Calculated properties

1. SrMnN2 (space group I-42d): GGA-PBEsol max. atomic moment 1.08 μB, saturation magnetization 0.00 T, absolute spin polarisation at the Fermi level 0.0 %, E(lowest non-FM order) − E(FM) -16 meV per magnetic atom
2. cubic SnPdMn (space group F-43m): r²SCAN max. atomic moment 4.14 μB, saturation magnetization 0.79 T, absolute spin polarisation at the Fermi level 28 %, E(lowest non-FM order) − E(FM) 57.3 meV per magnetic atom
3. trigonal Fe<sub>2</sub>Cs<sub>15</sub>O<sub>3</sub> (space group P321): r²SCAN max. atomic moment 3.12 μB, saturation magnetization 0.00 T, absolute spin polarisation at the Fermi level 3 %, E(lowest non-FM order) − E(FM) -323 meV per magnetic atom
4. monoclinic CrKBr<sub>3</sub> (space group Cc): r2SCAN+rVV10 max. atomic moment 3.55 μB, saturation magnetization 0.00 T, E(lowest non-FM order) − E(FM) -14 meV per magnetic atom
5. Ba3Fe2O7 (space group Cmcm): HSE max. atomic moment 3.77 μB, saturation magnetization 0.00 T, E(lowest non-FM order) − E(FM) 0.0 meV per magnetic atom
6. monoclinic Co<sub>3</sub>LiO<sub>6</sub> (space group C2/m): r2SCAN+U max. atomic moment 1.04 μB, saturation magnetization 0.00 T, E(lowest non-FM order) − E(FM) -19 meV per magnetic atom
7. MoTcO5 (space group P4/n): r2SCAN+U max. atomic moment 1.21 μB, saturation magnetization 0.00 T, absolute spin polarisation at the Fermi level 0.0 %, E(lowest non-FM order) − E(FM) -162 meV per magnetic atom
8. hexagonal EuLiAs (space group P6<sub>3</sub>/mmc): r2SCAN+rVV10 max. atomic moment 6.86 μB, saturation magnetization 1.25 T, absolute spin polarisation at the Fermi level 100 %, E(lowest non-FM order) − E(FM) 16 meV per magnetic atom
9. orthorhombic Mn<sub>3</sub>Cs<sub>2</sub>Se<sub>4</sub> (space group Ibam): GGA-PBE max. atomic moment 3.97 μB, saturation magnetization 0.00 T, E(lowest non-FM order) − E(FM) -372 meV per magnetic atom
10. tetragonal CrScO<sub>4</sub> (space group I4<sub>1</sub>/a): r²SCAN max. atomic moment 0.79 μB, saturation magnetization 0.19 T, absolute spin polarisation at the Fermi level 100 %, E(lowest non-FM order) − E(FM) 3 meV per magnetic atom
11. orthorhombic MnBa<sub>2</sub>Na<sub>5</sub>Si<sub>2</sub> (space group Amm2): r²SCAN max. atomic moment 3.84 μB, saturation magnetization 0.00 T, absolute spin polarisation at the Fermi level 2 %, E(lowest non-FM order) − E(FM) -208 meV per magnetic atom
12. monoclinic Ru<sub>3</sub>Co<sub>3</sub>Y<sub>2</sub>B<sub>4</sub> (space group P2/m): r²SCAN max. atomic moment 1.17 μB, saturation magnetization 0.08 T, absolute spin polarisation at the Fermi level 7 %, E(lowest non-FM order) − E(FM) -7 meV per magnetic atom
13. rhombohedral Cr<sub>5</sub>O<sub>9</sub>Cl<sub>6</sub> (space group R3): r2SCAN+rVV10 max. atomic moment 2.25 μB, saturation magnetization 0.00 T, E(lowest non-FM order) − E(FM) -18 meV per magnetic atom
14. hexagonal TiRbCl<sub>3</sub> (space group P6<sub>3</sub>/mmc): r2SCAN+rVV10 max. atomic moment 1.33 μB, E(lowest non-FM order) − E(FM) -122 meV per magnetic atom
15. orthorhombic MnCdS<sub>2</sub> (space group Pna2<sub>1</sub>): r²SCAN max. atomic moment 4.15 μB, saturation magnetization 0.00 T, E(lowest non-FM order) − E(FM) -97 meV per magnetic atom
16. cubic Fe<sub>2</sub>K<sub>3</sub>Rb<sub>3</sub>F<sub>12</sub> (space group Ia-3d): r2SCAN+U (remark: the magnetic order is undecided) max. atomic moment 4.11 μB, saturation magnetization 0.30 T
17. rhombohedral NbRuRb<sub>2</sub>O<sub>6</sub> (space group R-3): r²SCAN max. atomic moment 1.36 μB, saturation magnetization 0.00 T, E(lowest non-FM order) − E(FM) -208 meV per magnetic atom
18. KVF3 (space group R-3m): PBE0 max. atomic moment 2.27 μB, saturation magnetization 0.00 T, E(lowest non-FM order) − E(FM) -76 meV per magnetic atom
19. tetragonal Cu<sub>2</sub>Ac<sub>2</sub>O<sub>5</sub> (space group P4<sub>2</sub>/mmc): r²SCAN max. atomic moment 0.50 μB, saturation magnetization 0.00 T, E(lowest non-FM order) − E(FM) -53 meV per magnetic atom
20. L21 SnFeCo<sub>2</sub>: r²SCAN max. atomic moment 3.19 μB, saturation magnetization 1.32 T, absolute spin polarisation at the Fermi level 100 %, E(lowest non-FM order) − E(FM) 152 meV per magnetic atom [expt.: SnFeCo2 (Fm-3m): saturation moment per atom 1.295 μB (film, 5 K, magnetometry)]
21. tetragonal SnMn<sub>4</sub>Te<sub>2</sub> (space group I4/mmm): r2SCAN+rVV10 max. atomic moment 4.20 μB, saturation magnetization 0.00 T, E(lowest non-FM order) − E(FM) -288 meV per magnetic atom
22. trigonal Os<sub>2</sub>RaO<sub>6</sub> (space group P-31m): r²SCAN (remark: the magnetic order is undecided) max. atomic moment 1.16 μB, saturation magnetization 0.00 T
23. YTa4Fe8 (space group P6/mmm): r²SCAN (remark: the magnetic order is undecided) max. atomic moment 2.75 μB, saturation magnetization 0.00 T, absolute spin polarisation at the Fermi level 0.0 %, E(lowest non-FM order) − E(FM) -3 meV per magnetic atom
24. tetragonal MnCuSeI (space group P4/nmm): r2SCAN+rVV10 max. atomic moment 4.04 μB, saturation magnetization 0.00 T, E(lowest non-FM order) − E(FM) -446 meV per magnetic atom